Calculated properties

With GGA-PBEsol, we obtain for HfSiC2 [R3m] (at p = 9 GPa) a theoretical direct gap E_g,dir of 1.160 eV.

Calculations on a 2D sheet of NbWReS6 (+1% in-plane uniaxial strain perpendicular to the shortest lattice vector) with HSE06@PBE yield a theoretical direct gap E_g,dir of 1.865 eV.

Calculations on KLiPbN2 [P-4m2] with HSE06 yield a theoretical direct gap E_g,dir of 0.949 eV.

With HSE06@PBE, we obtain for SrAl2ZrO6 [P4/mmm] a theoretical direct gap E_g,dir of 4.310 eV.

With PBE+D3, we obtain for ordered Mg0.5Zn0.5O [P3m1] a theoretical direct gap E_g,dir of 1.792 eV. As measured, Mg0.5Zn0.5O (alloy, P63mc) has a band gap of 4.5 eV (film).

Calculations on InAlO3 [C2/m] with HSE06@PBE yield a theoretical direct gap E_g,dir of 3.810 eV.

Calculations on ordered Mg0.6Zn0.4O [Immm] with r²SCAN yield a theoretical direct gap E_g,dir of 3.492 eV.

Calculations on AsSb3Se2Te4 [Pm] with PBE+D3(BJ) yield a theoretical direct gap E_g,dir of 0.204 eV.

With HSE06@PBE, we obtain for InGa2Al3N6 [P3m1] a theoretical direct gap E_g,dir of 2.358 eV.

With GGA-PBE, we obtain for K6TaNbO16 [C2] (biaxial ε_∥ = -1%, (001) plane) a theoretical direct gap E_g,dir of 3.047 eV.

Calculations on RbScO2 [P63/mmc] with HSEsol yield a theoretical direct gap E_g,dir of 5.457 eV.

With GGA-PBEsol, we obtain for Rb2K3Cl5 [C2/m] (+2% biaxial strain in the (001) plane) a theoretical direct gap E_g,dir of 5.010 eV.